Task: estimate the mBJ result for double perovskite lanthanum magnesium titanate (single point on the r2SCAN geometry).
Answer: computed band gap 4.1 eV

Q: What does HSE06, changed by as much as spin-orbit coupling changes the semilocal one give for ZnTe (zinc telluride) (space group F4̄3m) (cell and ions relaxed in r2SCAN+rVV10)?
A: The computed band gap is 2.0 eV.
In experiments on it, the band gap is 2.26 eV (bulk).

Q: What does HSE06 give for L21 Ru₂VGe?
A: The computed band gap is 0.0 eV.

Task: estimate the BEEF-vdW result for CaNb2O6 (space group Pbcn).
Answer: computed band gap 3.8 eV

Q: What does QSGW with the vertex give for KF (space group Fm-3m) (on the r2SCAN structure)?
A: The computed band gap is 11.9 eV.
Experiment gives KF (Fm-3m) an optical gap of 9.8 eV (lowest absorption peak).

Q: What does B3LYP give for iron aluminate spinel?
A: The computed band gap is 3.5 eV.

Task: estimate the optB88-vdW result for hexagonal holmium manganite (space group P6₃cm) (remark: 4f levels left out).
Answer: computed band gap 0.6 eV
Experiment gives HoMnO3 (P63cm) an optical gap of 1.35 eV (powder, absorption edge).

Q: What does vdW-DF3-opt2 give for Sm2O3 (space group C2/m) (remark: 4f levels left out)?
A: The computed band gap is 3.8 eV.
Experiment gives Sm2O3 (B-form, C2/m) an optical gap of 5.04 eV (film, 298 K, UV absorption edge).

Task: estimate the HSE06 result for gadolinium aluminate perovskite.
Answer: computed band gap 6.9 eV
In experiments on it, the optical gap is 7.08 eV (host exciton energy).

Q: What does QSGW give for zincblende indium antimonide (cell and ions relaxed in r2SCAN+rVV10)?
A: The computed band gap is 0.4 eV.
When InSb (F-43m) is measured, the band gap is 0.18 eV (zincblende, 298 K).

Task: estimate the B3LYP result for RbPb₂Br₅ (space group I4/mcm) (cell and ions relaxed in r2SCAN+rVV10).
Answer: computed band gap 4.2 eV
When RbPb2Br5 (I4/mcm) is measured, the optical gap is 3.36 eV (tetragonal (NH4)Pb2Br5 type, powder, 300 K, diffuse reflectance UV-Vis).

Q: What does r2SCAN0 give for Sm₄GaSbS₉ (space group Aea2) (remark: 4f levels left out)?
A: The computed band gap is 4.0 eV.
In the lab, it shows an optical gap of 2.23 eV (orthorhombic).

Task: estimate the HSEsol result for LaCuOSe (lanthanum copper oxyselenide) (space group P4/nmm).
Answer: computed band gap 2.6 eV
Measurements on it find a band gap of 2.8 eV (powder, diffuse reflectance absorption edge).

Q: What does HSE06 give for rhombohedral boron carbide?
A: The computed band gap is 2.5 eV.
Experiment gives it a band gap of 2.09 eV (boron carbide, exact stoichiometry not stated; later revised value).

Q: What does r2SCANh give for Tl₂SnS₃ (space group C2/m)?
A: The computed band gap is 1.7 eV.
Experiment gives it a band gap of 1.44 eV (indirect).

Task: estimate the PBEsol result for K₂Au₂SnS₄ (space group P1̄).
Answer: computed band gap 1.6 eV
As measured, it has a band gap of 2.75 eV (triclinic).